DFT results

HSE gives Ba1 Ge12 Pt4 (Im3̄) a density of states within about 0.4 eV of the Fermi energy of 0.418 states/eV per atom. B1WC gives In substituting for Zr in Rb2ZrCl4Br2 (C2/m) (1 in 4) a calculated largest eigenvalue gap in the neighborhood of the Fermi level of 3.688 eV and a largest atomic spin magnetic moment of 0.133 μB. In the lab, undoped Rb2ZrCl4Br2 (alloy, Fm-3m) shows an optical gap of 3.78 eV (optical band gap).